With HSE06 hybrid DFT, we obtain for CeGd4P5 in C2/m a calculated band gap of 0.0 eV.
Calculations on RbNa$_2$NbO$_4$ in I$\bar{4}$2m with HSE06 hybrid DFT yield a calculated band gap of 5.7 eV.
Calculations on KCo(SeO$_4$)$_2$ in C2/m with HSE06 hybrid DFT yield a calculated band gap of 2.9 eV.
With r2SCAN meta-GGA, we obtain for CuAu$_6$Sb in P4/mmm a calculated band gap of 0.0 eV.
With HSE06 hybrid DFT, we obtain for MgFeGeO$_4$ in Imma a calculated band gap of 2.6 eV.
With GW (G0W0@r²SCAN), we obtain for Ca$_4$Bi$_2$O$_9$ in P$\bar{3}$c1 a calculated band gap of 3.6 eV.
With r²SCAN+rVV10, we obtain for AuAlSe$_2$ in C2 a calculated band gap of 2.1 eV.
With HSE06 hybrid DFT, we obtain for BaBi2CuS4 in Cmcm a calculated band gap of 0.0 eV.
Calculations on Cs$_4$AuSF in I4mm with HSE06 hybrid DFT yield a calculated band gap of 2.4 eV.
With HSE06 hybrid DFT, we obtain for KTlFe2Br8 in P-1 a calculated band gap of 3.0 eV.
Calculations on ordered Na$_{1.5}$Li$_{0.5}$HfO$_3$ in C2/m with HSE06 hybrid DFT yield a calculated band gap of 6.5 eV.
Calculations on Cr$_3$Rh$_3$S$_8$ in P$\bar{1}$ with HSE06 hybrid DFT yield a calculated band gap of 0.0 eV.
Calculations on Zr$_6$FeRu$_5$ in Immm with r2SCAN meta-GGA yield a calculated band gap of 0.0 eV.
Calculations on Ca4Pd7Au6 in Im-3m with r2SCAN meta-GGA yield a calculated band gap of 0.0 eV.
With HSE06 hybrid DFT, we obtain for hedyphane (Ca$_2$Pb$_3$(AsO$_4$)$_3$Cl) a calculated band gap of 4.7 eV.
Calculations on K4MgU3N8 in R-3m with HSE06 hybrid DFT yield a calculated band gap of 2.6 eV.
Calculations on Li$_2$AgBiCl$_6$ in R3 with HSE06 hybrid DFT yield a calculated band gap of 4.2 eV.
With HSE06 hybrid DFT, we obtain for Li4ZnH6 in Cc a calculated band gap of 5.2 eV.
Calculations on NaBaNpCl$_6$ in P$\bar{3}$1c with HSE06 hybrid DFT yield a calculated band gap of 3.8 eV.
Calculations on Rb3CeNp3S8 in R-3m with HSE06 hybrid DFT yield a calculated band gap of 0.0 eV.
Calculations on CsLi$_2$Cd$_2$Cl$_7$ in I4/mmm with HSE06 hybrid DFT yield a calculated band gap of 3.9 eV.
With HSE06 hybrid DFT, we obtain for Pd$_2$Se$_3$ in Pmmn a calculated band gap of 0.9 eV.
Calculations on RbBiMnTe$_3$ in P2$_1$/m with HSE06 hybrid DFT yield a calculated band gap of 2.0 eV.
In the lab, BiOF (P4/nmm) shows an optical gap of 3.67 eV (from a Tauc plot for an indirect gap, at an unstated temperature, by diffuse reflectance, on a powder). Calculations on zavaritskite (BiOF) with HSE06 hybrid DFT yield a calculated band gap of 4.5 eV.